First-principles data

Task: estimate the r2SCAN meta-GGA result for Na3Mn4O8 in No. 12.
Answer: theoretical least direct gap 1.25 eV

Q: What does HSE06 hybrid DFT give for PNH2I4 in No. 1?
A: The theoretical least direct gap is 2.49 eV.

Task: estimate the r²SCAN+D4 result for GeAs in No. 8.
Answer: energy of formation 0.0 eV per atom

Task: estimate the r2SCAN meta-GGA result for BaAg(CN)3 in No. 11.
Answer: energy of formation -0.2 eV per atom

Task: estimate the r²SCAN+rVV10 result for RbAuBr2 in No. 62.
Answer: density 5.57 g/cm³, energy above competing phases 57 meV/atom and cohesive energy 2.94 eV/atom

Q: What does r²SCAN+rVV10 give for Rb2CrI4 in No. 64?
A: The density is 4.20 g/cm³, the energy above competing phases is 8 meV/atom and the cohesive energy is 2.83 eV/atom.

Q: What does r2SCAN meta-GGA give for SrPt(CN)2 in No. 166?
A: The density is 4.44 g/cm³, the energy above competing phases is 303 meV/atom and the cohesive energy is 5.73 eV/atom.

Q: What does r2SCAN meta-GGA give for ScTiNi2Sn2 in R3m?
A: The net moment is 0.0 μB per atom.

Q: What does GGA-PBE give for Cu3Co4O12 in Im-3 (no spin)?
A: The density is 5.81 g/cm³, the cohesive energy is 4.26 eV/atom and the states at Fermi level is 1.16 per eV per atom.

Q: What does r²SCAN+U give for La2NiRhO6 in No. 12 (remark: the magnetic order is undecided)?
A: The net moment is 0.3 μB per atom.

In experiments on Ba2CaWO6 (I4/m), the band gap is 3.6 eV (powder, diffuse reflectance).
Q: What does GW (G0W0@r²SCAN) give for cubic Ba2CaWO6?
A: The theoretical band gap is 4.8 eV.

Task: estimate the r²SCAN0 result for CaBeF4 in No. 63.
Answer: energy of formation -4.0 eV per atom